Calculated properties

Q: What does PET-OMat-S (machine-learned potential) give for VMnAl$_2$B$_2$ (Amm2)?
A: The frequency of the lowest Γ-point optical mode (negative values denote imaginary frequencies) is 217.9 1/cm.

Q: What does revPBE+D3(BJ) give for a sheet of AgP2BiSe6 (-3% biaxial strain in its plane)?
A: The hole conductivity effective mass (directional harmonic mean) is 1.237 m₀.

Q: What does PET-OMat-S (machine-learned potential) give for InBSb$_2$ (P3m1) (remark: without LO-TO splitting)?
A: The ω$_{max}$(Γ) is 453 1/cm.

Experimentally, SiO2 (rutile (stishovite), P42/mnm) at ambient pressure has a highest zone-centre phonon of 967 cm⁻¹ (Raman scattering).
Task: estimate the PBE result for stishovite (SiO$_2$) (at 9 GPa) (remark: without LO-TO splitting).
Answer: ω$_{max}$(Γ) 944 1/cm

Q: What does r2SCAN give for ThPt$_2$Si$_2$ (P4/nmm) (-2% (001) biaxial strain)?
A: The atomic volume is 17.6 Å^3/atom.

Task: estimate the PBE result for orthorhombic PdGe (-0.5% axial strain in the [100] direction).
Answer: distance from germanium to the furthest atom in its first coordination sphere 2.979 Å and average transverse strain 0.219 %

Task: estimate the PBEsol result for HfVMo2 (P2/m).
Answer: unit cell dimension a 2.851 Å, b-axis length 4.308 Å, cell parameter along the c axis 5.244 Å, crystallographic density D$_x$ 11.02 g/cm³, ⟨d$_{NN}$⟩ 2.658 Å and angle between the a and c axes of the conventional cell 99.61 deg

Task: estimate the PBEsol result for Pb$_2$ZrTiO$_6$ (P4/mmm) (at 3 GPa).
Answer: atomic volume 13.0 Å^3/atom

Task: estimate the SCAN result for HfSnGe2O8 (Cmmm).
Answer: hole conductivity effective mass (directional harmonic mean) 1.532 m₀

Q: What does SevenNet-0 (machine-learned potential) give for Co$_3$Fe (C2/m) (biaxially strained by +2.4% in the (001) plane, cell otherwise fixed)?
A: The strain energy is 16.45 meV atom⁻¹ and the average in-plane stress (tensile positive) is 9.643 GPa.

Task: estimate the r2SCAN result for B4Si (R-3m).
Answer: density of states within about 0.4 eV of the Fermi energy 0.060 states/eV per atom

Task: estimate the SevenNet-l3i5 (machine-learned potential) result for AuNiPdSn (P3m1).
Answer: frequency of the lowest Γ-point optical mode (negative values denote imaginary frequencies) 64.27 1/cm

Q: What does r2SCAN give for an ultrathin sheet of AgBiPCl (-1% equibiaxial in-plane strain)?
A: The calculated minimum vertical band gap is 1.033 eV.

Measurements on CaF2 (Fm-3m) find a smallest direct gap of 12.1 eV (far-UV reflectance).
Task: estimate the PBE result for CaF$_2$ (P4$_2$/mnm).
Answer: calculated minimum vertical band gap 6.953 eV

Task: estimate the PBEsol result for Y$_3$Si$_6$N$_{11}$ (P4bm) (biaxially strained by +3% in the (001) plane, cell otherwise fixed).
Answer: CBM effective mass 1.15 m₀

Q: What does MACE-MPA-0 (machine-learned potential) give for Fe4Co3Ni (Cmmm)?
A: The frequency of the lowest Γ-point optical mode (negative values denote imaginary frequencies) is 119.7 1/cm.

Task: estimate the PET-OMAD-S (machine-learned potential) result for Co$_2$NiSi$_6$ (Immm) (at 15 GPa).
Answer: atomic volume 11.7 Å^3/atom

Task: estimate the PBEsol result for tetragonal Ag$_2$HgI$_4$ (-1.2% (001) biaxial strain) (remark: without LO-TO splitting).
Answer: ω$_{max}$(Γ) 133 1/cm

Q: What does LDA give for TiMoCoAl$_5$ (P4/mmm) (+1.5% axial strain in the [100] direction)?
A: The calculated bandgap is 0.00 eV.

Q: What does PBEsol give for CdAuP$_3$ (C2/m)?
A: The unit cell dimension a is 6.272 Å, the b-axis length is 14.76 Å, the cell parameter along the c axis is 4.846 Å, the crystallographic density D$_x$ is 6.749 g/cm³, the ⟨d$_{NN}$⟩ is 2.327 Å and the angle between the a and c axes of the conventional cell is 118.0 deg.

Q: What does PBEsol give for Sr$_2$RuNbO$_6$ (C2/m) (-0.8% (001) biaxial strain)?
A: The density of states within about 0.2 eV of the Fermi energy is 0.334 states/eV per atom, the spin polarization near the Fermi level is -72.29 %, the highest spin magnetic moment among all atomic sites is 0.745 Bohr magnetons, the strain energy is 1.378 meV atom⁻¹ and the average in-plane stress (tensile positive) is -2.046 GPa.

Q: What does PBE give for BaSr$_2$P$_2$O$_8$ (R-3m) (+4.5% (0001) biaxial strain)?
A: The atomic volume is 14.8 Å^3/atom.

Q: What does PBEsol give for In$_2$GaP$_3$ (P3m1) (in the In$_2$GaAs$_3$ lattice)?
A: The incompressibility is 40 GPa.

Experiment gives TlCl (Pm-3m) a static permittivity of 32.7 (293 K).
Q: What does PBEsol give for rock-salt TlCl?
A: The ε$_s$ is 19.8.